DFT results

Q: What does GGA-PBEsol give for a Sb atom occupying a Si lattice site in kesterite-type Cu₂ZnSiSe₄ (1 in 4)?
A: The unit cell dimension a is 5.568 Å, the unit-cell edge length c is 11.05 Å, the doped-site bond distance d_avg, averaged over the 4 nearest neighbours is 2.649 Å and the ΔV_atom/V_atom is 2.891 %.

Q: What does GGA-PBEsol give for a Zr atom occupying a Ti lattice site in baddeleyite-type TiO₂ (1 in 8)?
A: The unit cell dimension a is 4.832 Å, the unit cell dimension b is 4.912 Å, the unit-cell edge length c is 5.056 Å, the doped-site bond distance d_avg, averaged over the 7 nearest neighbours is 2.107 Å and the ΔV_atom/V_atom is 3.043 %.

Task: estimate the GGA-PBE result for TiCrP (#189).
Answer: unit cell dimension a 6.405 Å, unit-cell edge length c 3.241 Å, crystal density 5.661 g/cm^3, mean nearest-neighbor separation 2.404 Å and min. internuclear distance 2.295 Å
When it is measured, a = 6.4, c = 3.29 Å (diffraction).

Q: What does GGA-PBEsol give for GaAlO₃ (#161)?
A: The unit cell dimension a is 4.890 Å, the unit-cell edge length c is 13.20 Å, the crystal density is 5.273 g/cm^3, the mean nearest-neighbor separation is 1.885 Å and the min. internuclear distance is 1.878 Å.

Q: What does GGA-PBEsol give for Ga₃P₂As (#119)?
A: The unit cell dimension a is 3.899 Å, the unit-cell edge length c is 16.50 Å, the crystal density is 4.581 g/cm^3, the mean nearest-neighbor separation is 2.376 Å and the min. internuclear distance is 2.366 Å.

Task: estimate the r²SCAN result for a sheet of In5GaTe3Se3.
Answer: unit cell dimension a 7.180 Å, unit cell dimension b 12.39 Å, mean nearest-neighbor separation 2.645 Å, thickness d from the bottommost to the topmost atom 5.587 Å and mean separation ⟨d⟩ between indium and its 4 closest neighbors 2.758 Å

Q: What does GGA-PBE give for a Sn atom occupying an In lattice site in InAuSb₂ (#160) (1 in 7)?
A: The unit cell dimension a is 4.496 Å, the unit-cell edge length c is 22.67 Å, the doped-site bond distance d_avg, averaged over the 4 nearest neighbours is 2.858 Å and the ΔV_atom/V_atom is 0.010 %.

Task: estimate the GGA-PBEsol result for P substituting for O in Si2N2O (Cmc21) (16.7% P).
Answer: unit cell dimension a 9.154 Å, unit cell dimension b 5.502 Å, unit-cell edge length c 4.861 Å, doped-site bond distance d_avg, averaged over the 2 nearest neighbours 2.190 Å and ΔV_atom/V_atom 1.992 %

Task: estimate the GGA-PBE result for LiMoN₂ (#8) (under +2% of biaxial strain in the (10-10) plane (on the ordered crystal's own axes)).
Answer: unit cell dimension a 4.989 Å, unit cell dimension b 2.960 Å and unit-cell edge length c 5.707 Å

Q: What does PBE+D3(BJ) give for In substituting for Sn in SnGeSe4 (P-3m1) (1 in 4)?
A: The unit cell dimension a is 3.763 Å, the unit-cell edge length c is 11.28 Å, the doped-site bond distance d_avg, averaged over the 6 nearest neighbours is 2.722 Å and the ΔV_atom/V_atom is -2.335 %.

Q: What does r²SCAN give for a Si atom occupying a P lattice site (4-fold site) in gamma-P₃N₅ (16.7% Si)?
A: The unit cell dimension a is 2.637 Å, the unit cell dimension b is 12.93 Å, the unit-cell edge length c is 4.453 Å, the doped-site bond distance d_avg, averaged over the 4 nearest neighbours is 1.686 Å and the ΔV_atom/V_atom is 1.928 %.

Q: What does GGA-PBE give for a Cd atom occupying an In lattice site (site 2 of 3) in ordered In₀.₆Ga₀.₄P₀.₆As₀.₄ (#8) (1 in 9)?
A: The unit cell dimension a is 7.194 Å, the unit cell dimension b is 4.153 Å, the unit-cell edge length c is 17.11 Å, the doped-site bond distance d_avg, averaged over the 4 nearest neighbours is 2.579 Å and the ΔV_atom/V_atom is -0.309 %.

Task: estimate the GGA-PBEsol result for TaSTe (#119).
Answer: unit cell dimension a 7.224 Å, unit-cell edge length c 10.89 Å, crystal density 7.960 g/cm^3, mean nearest-neighbor separation 2.564 Å and min. internuclear distance 2.408 Å

Q: What does GGA-PBEsol give for ordered Cd₀.₅Zn₀.₅Se (#160)?
A: The unit cell dimension a is 4.138 Å, the unit-cell edge length c is 20.43 Å, the crystal density is 5.521 g/cm^3, the mean nearest-neighbor separation is 2.491 Å and the mean separation ⟨d⟩ between selenium and its 4 closest neighbors is 2.544 Å.

Q: What does GGA-PBEsol give for Hf2N2O (C2/m)?
A: The unit cell dimension a is 13.55 Å, the unit cell dimension b is 3.240 Å, the unit-cell edge length c is 8.126 Å, the crystal density is 11.38 g/cm^3, the mean nearest-neighbor separation is 2.116 Å and the β (conventional cell) is 100.3 °.

Q: What does GGA-PBEsol give for ordered Si₀.₅Ge₀.₅ (#45)?
A: The unit cell dimension a is 6.769 Å, the unit cell dimension b is 6.770 Å and the unit-cell edge length c is 6.771 Å.

Q: What does GGA-PBE give for an isolated sheet of HfTaSe₄?
A: The unit cell dimension a is 3.621 Å, the unit cell dimension b is 6.299 Å, the mean nearest-neighbor separation is 2.631 Å, the thickness d from the bottommost to the topmost atom is 3.260 Å and the mean separation ⟨d⟩ between hafnium and its 6 closest neighbors is 2.674 Å.

Q: What does PBE+D3(BJ) give for Bi2Te3 (C2/m)?
A: The unit cell dimension a is 7.597 Å, the unit cell dimension b is 4.375 Å, the unit-cell edge length c is 10.54 Å, the crystal density is 7.807 g/cm^3, the mean nearest-neighbor separation is 3.099 Å and the mean separation ⟨d⟩ between bismuth and its 6 closest neighbors is 3.153 Å.
When Bi2Te3 (tellurobismuthite, R-3m) is measured, the density is 7.642 g/cm³.

Q: What does rev-vdW-DF2 give for MoVS₂Se₂ (#156)?
A: The unit cell dimension a is 3.237 Å and the unit-cell edge length c is 12.42 Å.

Q: What does GGA-PBEsol give for TaNbC (#10)?
A: The unit cell dimension a is 4.937 Å, the unit cell dimension b is 3.102 Å and the unit-cell edge length c is 5.372 Å.

Q: What does GGA-PBE give for a Cs atom occupying a Ba lattice site in BaCr₂As₂ (#139) (1 in 5)?
A: The unit cell dimension a is 3.941 Å, the unit-cell edge length c is 14.11 Å, the doped-site bond distance d_avg, averaged over the 8 nearest neighbours is 3.469 Å and the ΔV_atom/V_atom is 1.387 %.

Task: estimate the GGA-PBE result for MoGeSi (#107).
Answer: unit cell dimension a 3.278 Å and unit-cell edge length c 8.085 Å

Task: estimate the GGA-PBEsol result for CdNiO₂ (#166).
Answer: unit cell dimension a 3.120 Å and unit-cell edge length c 15.38 Å

Task: estimate the r²SCAN result for a Ga atom occupying a Re lattice site in Cs₂ReCl₆ (#225) (1 in 4).
Answer: unit cell dimension a 10.33 Å, doped-site bond distance d_avg, averaged over the 6 nearest neighbours 2.394 Å and ΔV_atom/V_atom -0.515 %